crystal & space group & functional & volume per atom [Å³/atom] & experimental value \\
\hline
Zr3GeO8 & P2/m & SevenNet-l3i5 (machine-learned potential) & 12.4 & Zr3GeO8 (I-42m): volume = 10.91 Å³/atom (diffraction) \\
CdGeHf2Cl12 & R-3m & rev-vdW-DF2 & 34.7 & - \\
ScZnInO4 & R3m & MACE-MPA-0 (machine-learned potential) & 13.1 & - \\
PbSe & Cmcm & rev-vdW-DF2 & 28.7 & PbSe (Fm-3m): volume = 28.71 Å³/atom (diffraction) \\
Sn2SSe & R-3m & DFT-PBEsol & 24.8 & - \\
HfTiO$_{4}$ & C2/m, monoclinic & r2SCAN+rVV10 & 12.7 & - \\
HgLi$_{3}$ & Fm$\bar{3}$m, cubic & DFT-PBE & 17.7 & volume = 17.65 Å³/atom (diffraction) \\
HfSiO$_{4}$ & Cmmm, orthorhombic & DFT-PBE & 10.4 & HfSiO4 (I41/amd): volume = 10.73 Å³/atom (diffraction) \\
InAlP$_{2}$ & Pmn2$_{1}$, orthorhombic & PET-OMAD-S+D3(BJ) (machine-learned potential) & 22.2 & - \\
Au$_{2}$O$_{3}$ & Fdd2, orthorhombic & SevenNet-0 (machine-learned potential) & 14.2 & volume = 12.95 Å³/atom (diffraction) \\
Ca$_{2}$Pd$_{2}$Ge & Fdd2, orthorhombic & DFT-PBEsol & 21.0 & - \\
wurtzite InN & P6$_{3}$mc, hexagonal & MACE-MPA-0 (machine-learned potential) & 16.2 & volume = 15.39 Å³/atom (diffraction) \\
InAlAs$_{2}$ & P3m1, trigonal & PET-OMat-S (machine-learned potential) & 26.5 & - \\
TaWN$_{2}$ & P3m1, trigonal & MACE-MPA-0 (machine-learned potential) & 12.2 & - \\
CuAu-ordered InGaP$_{2}$ & P$\bar{4}$m2, tetragonal & GFN1-xTB (tight binding) & 24.1 & - \\
CdZnSeTe & P3m1, trigonal & Stillinger-Weber (force field) & 27.8 & - \\